{"formula": "ScIn2GaO6", "sg": "P-6m2, #187", "xc": "WC", "remark": "doubtful: it includes the strain energy of another functional's geometry", "E_form [eV/atom]": -2.16}
{"formula": "Cd4HgSeTe4", "sg": "I-4m2", "xc": "r²SCAN", "E_form [eV/atom]": -0.52}
{"formula": "VPdS2", "sg": "R-3m", "xc": "r²SCAN", "E_form [eV/atom]": -0.80}
{"formula": "Hf3ZrAl2", "sg": "P-3m1, #164", "xc": "GGA-PBEsol", "E_form [eV/atom]": -0.30}
{"formula": "β-Cr2N", "sg": "P-31m", "xc": "BLYP", "remark": "doubtful: it includes the strain energy of another functional's geometry", "E_form [eV/atom]": -0.28, "experimental value": "formation enthalpy -125.52 kJ/mol (single crystal, 298.15 K, adopted from combustion calorimetry and nitrogen equilibrium pressures)"}
{"formula": "BeZn4S5", "sg": "I-4m2, #119", "xc": "r2SCAN+D3(BJ)", "remark": "doubtful: it includes the strain energy of another functional's geometry", "E_form [eV/atom]": -1.06}
{"formula": "K2PtF6", "sg": "Fm-3m, #225", "xc": "GGA-PBEsol", "E_form [eV/atom]": -2.15, "experimental value": "K2PtF6 (P-3m1): formation enthalpy -2055 kJ/mol (at 298 K, by solution calorimetry)"}
{"formula": "SrMgAu2Ga2", "sg": "P-3m1", "xc": "GGA-PBEsol", "E_form [eV/atom]": -0.61}
{"formula": "AgCuIn2Bi2", "sg": "F222", "xc": "optB88-vdW", "E_form [eV/atom]": 0.08}
{"formula": "Zr2MoAu", "sg": "Fm-3m, #225", "xc": "PET-OMat-S (machine-learned potential)", "E_form [eV/atom]": -0.28}
{"formula": "Ca2Pd4SiGeAs2", "sg": "Amm2, #38", "xc": "vdW-DF-cx", "remark": "doubtful: it includes the strain energy of another functional's geometry", "E_form [eV/atom]": -0.78}
{"formula": "V4GePN2", "sg": "P-6m2, #187", "xc": "WC", "E_form [eV/atom]": -0.96}